Calculated properties

indium(II) selenide (InSe) (I4/mmm) was studied in rVV10, where its electronic density of states near the Fermi level (within about 0.2 eV) equals 0.216 states/eV per atom, its average vF equals 4.735 10⁵ m/s and its ΔE relative to R3m equals 31.00 meV per atom.
Within CHGNet 0.3.0 (machine-learned potential), FeO3Pt (R-3) (remark: not the ground state) is found to have a bulk elastic modulus of 160 GPa.
BiMgSbSn (R3m) was studied in HSE06, where its electronic density of states near the Fermi level (within about 0.2 eV) equals 0.122 states/eV per atom.
Within MACE-MPA-0+D3(BJ) (machine-learned potential), CsCuSe (Cmcm) (uniaxially strained by -2.4% along [100]) (remark: without LO-TO splitting) is found to have a highest Γ-point phonon frequency of 323 cm⁻¹.
magnesium orthovanadate (Mg3V2O8) (Cmce) (ε_biax = +0.5% in the (001) plane) was studied in r2SCAN (remark: without LO-TO splitting), where its highest Γ-point phonon frequency equals 922 cm⁻¹.
Within HSE06, LaMgNi2Ga2 (P-3m1) (at 6 GPa) (remark: without LO-TO splitting) is found to have a highest Γ-point phonon frequency of 330 cm⁻¹.
AuBrO2Sr2 (R-3m) was studied in r2SCAN, where its cell volume per atom equals 23 Å^3/atom.
AuCsO2 (C2/m) was studied in PBEsol (remark: doubtful), where its mean clamped-ion dielectric constant equals 4.604 and its n_avg (long-wavelength limit, mean over directions) equals 2.146.
Al4As7In4P (R3m) was studied in PBEsol, where its effective mass of electrons equals 0.05 m_0.
Within PBEsol, AgAlNi2O4 (I-42m) (ε_biax = +2.4% in the (110) plane) is found to have a maximum atom-resolved spin moment of 1.490 μ_B, a ΔE vs. the undeformed cell of 6.771 meV per atom and an average in-plane stress (tensile positive) of 3.894 GPa.
Within HSE06, nickel monogermanide (NiGe) (P213) is found to have a cell volume per atom of 13 Å^3/atom. In experiments on NiGe (Pnma), the volume is 13.40 Å³/atom (diffraction).
Within r2SCAN, Ni3Al (Fm-3m) is found to have an electronic density of states near the Fermi level (within about 0.2 eV) of 0.698 states/eV per atom and an average vF of 3.069 10⁵ m/s.
Within BLYP, AuInNi (Imma) is found to have an E_f of -0.1 eV/atom.
Al2AsGa2P3 (P3m1) was studied in r2SCANh, where its cell volume per atom equals 21 Å^3/atom.
Within PBEsol, As2SSc3 (Immm) (at a pressure of 15 GPa) (remark: without LO-TO splitting) is found to have a highest Γ-point phonon frequency of 369 cm⁻¹.
Within r2SCAN+rVV10, GeHf2 (I4/mcm) ([001]–[110] shear strain: +1.5%) is found to have an electronic density of states near the Fermi level (within about 0.2 eV) of 0.321 states/eV per atom.
Within rMS-RPBEl, Heusler Co2FeSn is found to have a total magnetic moment per atom of 1.5 μ_B/atom. In experiments on Co2FeSn (Fm-3m), the saturation moment per atom is 1.295 μB (film, 5 K, magnetometry).
Ga2SeTe2 (Imm2) (at a pressure of 2 GPa) was studied in HISS, where its theoretical minimum direct band gap equals 2.271 eV. Measurements on Ga2SeTe2 (defect zincblende, vacancies without long-range order, F-43m) at ambient pressure find a band gap of 1.27 eV (optical transmission and reflectance).
ordered In0.5Ga0.5S (P21/m) ((010)-plane biaxial strain: +2.4%, cell clamped out of plane) was studied in PBEsol (remark: without LO-TO splitting), where its highest Γ-point phonon frequency equals 406 cm⁻¹.
Cu2Ni (P-3m1) was studied in SCAN, where its electronic density of states near the Fermi level (within about 0.2 eV) equals 0.568 states/eV per atom and its average vF equals 4.999 10⁵ m/s.
Within PBEsol+D3(BJ), Ba2Bi2O2S3 (C2/m) (-0.75% biaxial strain in the (100) plane) is found to have a theoretical minimum direct band gap of 1.683 eV.
Within v2-sregTM, alpha-stannous oxide (uniaxially strained by -3% along [110]) is found to have an electronic density of states near the Fermi level (within about 0.2 eV) of 0.055 states/eV per atom.
BeHg4S4Se (R3m) was studied in HSE06, where its theoretical band gap equals 0.8 eV.
pyrite-type lead(IV) oxide (Pa-3) ([110]–[001] shear strain: +3%) was studied in r2SCAN, where its ΔE vs. the undeformed cell equals 2.690 meV per atom and its shearing stress (τ) equals 2.235 GPa.
TlAsTe2 (R3m) was studied in r2SCAN, where its minimum optical phonon frequency ω_min at the Γ point (imaginary modes negative) equals 37.92 cm⁻¹.
Within r2SCAN, La4Se3Sn (I4/mmm) is found to have an E_f of -2.0 eV/atom.
Ir2Pt (Immm) was studied in r2SCAN, where its volumetric mass density equals 21.94 g/cm^3, its average nearest-neighbor distance ⟨dNN⟩ equals 2.718 Å, its lattice parameter a equals 2.757 Å, its unit cell dimension b equals 3.867 Å, its c lattice constant equals 8.227 Å and its ⟨d⟩ from the Pt site to its 12 NNs equals 2.749 Å.
F6LiSrZn (P312) (ε_biax = +1.5% in the (0001) plane) was studied in HISS, where its minimum optical phonon frequency ω_min at the Γ point (imaginary modes negative) equals -1390 cm⁻¹.
Within HISS, GePb5Sn2 (P3m1) is found to have a GH of 19.60 GPa, a Young's modulus (Voigt–Reuss–Hill average) of 50.23 GPa, an elastic constant C11 of 64.98 GPa, an elastic constant C12 of 26.95 GPa, an elastic constant C13 of 21.09 GPa and an elastic constant C33 of 76.90 GPa.
CdMg2O8Sn2Zn (Imm2) was studied in r2SCAN (remark: doubtful), where its harmonic mean of the directional hole effective masses equals 1.831 m_0.
NbS8SnWZr (P-1) was studied in SevenNet-l3i5 (machine-learned potential), where its E_f equals -0.8 eV/atom.
PtAg3 (P63/mmc) was studied in PET-OMAD-S (machine-learned potential), where its cell volume per atom equals 16 Å^3/atom.